CeMoBO6 (P21/c): theory against experiment

Volume. Calculations give 12.71 Å³/atom with r²SCAN+U. In the lab it is 12.64 Å³/atom (173 K, diffraction).